Computed values

| formula | space group | case | theory | result | observed |
|---|---|---|---|---|---|
| Gd2GeSi | Amm2 | -0.8% biaxial strain in the (001) plane | DFT-PBEsol | lattice parameter along the a axis 3.852 Å; lattice parameter b 4.236 Å; lattice constant c 10.68 Å; crystal density 7.912 g/cc; mean NN distance 2.741 Å; shortest Si nearest-neighbour distance 2.539 Å | - |
| Ba2Ta2O7 | Imma | - | DFT-r2SCAN | lattice parameter along the a axis 7.653 Å; lattice parameter b 10.71 Å; lattice constant c 7.978 Å; crystal density 7.606 g/cc; mean NN distance 2.084 Å; shortest Ta nearest-neighbour distance 1.938 Å | - |
| TlCu2TaS4 | Ama2 | biaxial ε∥ = -1.2%, (001) plane | DFT-PBEsol | lattice parameter along the a axis 7.200 Å; lattice parameter b 17.75 Å; lattice constant c 5.489 Å; crystal density 6.064 g/cc; mean NN distance 2.402 Å; shortest Tl nearest-neighbour distance 3.151 Å | TlCu2TaS4 (Ama2): a = 7.387, b = 18.092, c = 5.523 Å (diffraction, on the paper's own axes) |
| LaLuO2S | P3m1 | biaxial ε∥ = +0.75%, (0001) plane | DFT-PBE | lattice parameter along the a axis 3.994 Å; crystal density 5.692 g/cc; mean NN distance 2.244 Å; longest center-to-vertex distance in the O coordination polyhedron 2.370 Å; strain perpendicular to the (0001) plane -0.955 % | - |
| alpha-BiB3O6 | C2 | -0.8% [001] uniaxial strain | DFT-PBEsol | lattice parameter along the a axis 7.039 Å; lattice constant c 6.512 Å; crystal density 4.878 g/cc; mean NN distance 1.451 Å; shortest Bi nearest-neighbour distance 2.132 Å; longest center-to-vertex distance in the Bi coordination polyhedron 2.595 Å | BiB3O6 (monoclinic, C2): a = 7.116, b = 4.993, c = 6.508 Å (crystal structure from earlier work, on the paper's own axes); unstrained BiB3O6 (C2): density = 4.9 g/cm³ |
| Al2NP | P-4m2 | +2.4% biaxial strain in the (110) plane | DFT-PBE | lattice parameter along the a axis 3.506 Å; lattice constant c 5.033 Å; crystal density 2.658 g/cc; mean NN distance 2.093 Å; shortest N nearest-neighbour distance 2.017 Å; longest center-to-vertex distance in the N coordination polyhedron 2.017 Å | - |
| lacunar spinel V4AlS8 | F-43m | - | DFT-PBE | lattice parameter along the a axis 9.714 Å; crystal density 3.530 g/cc; mean NN distance 2.292 Å | a = 9.688 Å (single crystal, single-crystal X-ray diffraction) |
| MgLaScO4 | I4mm | - | DFT-PBEsol | lattice parameter along the a axis 3.803 Å; lattice constant c 11.73 Å; crystal density 5.326 g/cc; mean NN distance 1.972 Å; shortest Sc nearest-neighbour distance 2.004 Å; longest center-to-vertex distance in the Sc coordination polyhedron 2.004 Å | - |
| Sn5Ge11 | Pm | - | DFT-r2SCAN | lattice parameter along the a axis 7.299 Å; lattice parameter b 4.213 Å; lattice constant c 13.83 Å; crystal density 5.437 g/cc; mean NN distance 2.520 Å; conventional-cell β 90.05 ° | - |
| TaNbN2 | P-6m2 | +1% biaxial strain in the (0001) plane | DFT-PBE | lattice parameter along the a axis 3.003 Å; lattice constant c 5.563 Å; crystal density 11.54 g/cc; mean NN distance 2.221 Å; shortest Ta nearest-neighbour distance 2.220 Å; longest center-to-vertex distance in the Ta coordination polyhedron 2.220 Å | - |
| ordered Ga2.5Al0.5NP2 | Cm | -1% [010] uniaxial strain | DFT-PBEsol | lattice parameter along the a axis 13.57 Å; lattice parameter b 3.584 Å; lattice constant c 8.588 Å; crystal density 4.356 g/cc; mean NN distance 2.126 Å; shortest N nearest-neighbour distance 1.970 Å | - |
| PdNi7Ge4Si4 | Pm | - | DFT-r2SCAN | lattice parameter along the a axis 5.310 Å; lattice parameter b 6.778 Å; lattice constant c 5.772 Å; crystal density 7.355 g/cc; mean NN distance 2.304 Å; conventional-cell β 90.15 ° | - |
| rock-salt RbBr | Fm-3m | - | DFT-PBEsol | lattice parameter along the a axis 6.844 Å; crystal density 3.427 g/cc; mean NN distance 3.422 Å | a = 6.85 Å (rock-salt, 298 K), density = 3.35 g/cm³ (single crystal, 300 K) |
| NaCrO2 | C2/m | - | DFT-PBE | lattice parameter along the a axis 5.136 Å; lattice parameter b 3.018 Å; lattice constant c 5.652 Å; crystal density 4.266 g/cc; mean NN distance 2.112 Å; conventional-cell β 108.0 ° | - |
| CdGeNSb | P3m1 | - | DFT-PBE | lattice parameter along the a axis 3.969 Å; lattice constant c 6.719 Å; crystal density 5.812 g/cc; mean NN distance 2.178 Å | - |
| Pb3Ti2SnO9 | Pm | biaxial ε∥ = +1%, (001) plane | DFT-PBEsol | lattice parameter along the a axis 5.773 Å; lattice parameter b 3.999 Å; lattice constant c 8.840 Å; crystal density 8.303 g/cc; mean NN distance 2.031 Å; shortest Ti nearest-neighbour distance 1.778 Å | - |